Computed values

Cu₂HfSc₂P₄ in P3̄m1, no. 164, no spin by DFT-r2SCAN -> cell volume per atom 17 Å³/atom
Mo₂CrO₆ in P2₁/c, no. 14 by DFT-PBE -> cell volume per atom 11 Å³/atom
HgB₂O₄ in C2/c, no. 15 by DFT-r2SCAN -> cell volume per atom 12 Å³/atom
ordered Cs₂CdBr₁.₅Cl₂.₅ in Pm, no. 6 by r2SCAN+rVV10 -> cell volume per atom 37 Å³/atom
AlLiS₂ in P4₁2₁2, no. 92 by DFT-r2SCAN -> cell volume per atom 20 Å³/atom
InGeAsSe in P3̄m1, no. 164 by r2SCAN+rVV10 -> cell volume per atom 27 Å³/atom
Co₂LiGe in Fm3̄m, no. 225 by DFT-PBE -> cell volume per atom 11 Å³/atom [measured: volume 11.41 Å³/atom (diffraction)]
PtRaLi in P6₃/mmc, no. 194 by DFT-r2SCAN -> cell volume per atom 27 Å³/atom
Nb2MoBe2 in P4/mbm by DFT-r2SCAN -> cell volume per atom 14 Å³/atom
SbAs₂S₃I₃ in P2₁, no. 4 by r2SCAN+D4 -> cell volume per atom 32 Å³/atom
BiBO₃ in R3m, no. 160 by HSE06+D3 -> cell volume per atom 12 Å³/atom [measured: BiBO3 (P21/c): volume 13.07 Å³/atom (diffraction)]
VMnNaO₄ in P1̄, no. 2 by r2SCAN+U -> cell volume per atom 13 Å³/atom [measured: VMnNaO4 (Pnma): volume 12.49 Å³/atom (293 K, diffraction)]
Rb₂SiSeS₂ in C2/m, no. 12 by r2SCAN+rVV10 -> cell volume per atom 31 Å³/atom
HgPt2I6 in P-1 by r2SCAN+rVV10 -> cell volume per atom 35 Å³/atom
Gd2S3-type Sc₂O₃ by DFT-PBE -> cell volume per atom 11 Å³/atom [measured: Sc2O3 (Ia-3): volume 11.80 Å³/atom (diffraction)]
Fe₃MnGe₂ in P3̄m1, no. 164 by r2SCAN+rVV10 -> cell volume per atom 12 Å³/atom
SnLi₈As in P3̄m1, no. 164, no spin by DFT-PBE -> cell volume per atom 17 Å³/atom
Sr3GeO5 in P-43m by DFT-HSE06 -> cell volume per atom 17 Å³/atom
CaMoO₆Se in P3, no. 143 by r2SCAN+U -> cell volume per atom 14 Å³/atom
A15 SnV₃, no spin by DFT-r2SCAN -> cell volume per atom 15 Å³/atom [measured: SnV3 (Pm-3n): volume 14.99 Å³/atom (diffraction)]
MgYCsTe₂Se in Cmcm, no. 63 by DFT-r2SCAN -> cell volume per atom 36 Å³/atom
PdTmH₃ in Pm3̄m, no. 221 by DFT-r2SCAN -> cell volume per atom 10 Å³/atom
CoNi₂CaO₆ in C2/m, no. 12 by DFT-r2SCAN -> cell volume per atom 11 Å³/atom
ordered Rb₀.₅K₀.₅Te in P6̄2m, no. 189 by r2SCAN+rVV10 -> cell volume per atom 44 Å³/atom
CuAg₃F₆ in I4/m, no. 87 by r2SCAN+rVV10 -> cell volume per atom 13 Å³/atom
B2 ZnTi by DFT-PBE -> cell volume per atom 16 Å³/atom
ScLi₃P₂ in P3̄m1, no. 164 by DFT-r2SCAN -> cell volume per atom 15 Å³/atom
InNi₂Lu₂ in Cmmm, no. 65 by DFT-r2SCAN -> cell volume per atom 19 Å³/atom
BeTeO₄ in I4̄, no. 82 by DFT-HSE06 -> cell volume per atom 15 Å³/atom
K2NiF4-type Ca₂SiO₄ by DFT-HSE06 -> cell volume per atom 11 Å³/atom [measured: Ca2SiO4 (P21/c): volume 14.02 Å³/atom (298 K, diffraction)]
Y2NiN2 in I4/mmm by DFT-r2SCAN -> cell volume per atom 14 Å³/atom
WTa₄Ge₃ in I4/mcm, no. 140 by DFT-r2SCAN -> cell volume per atom 16 Å³/atom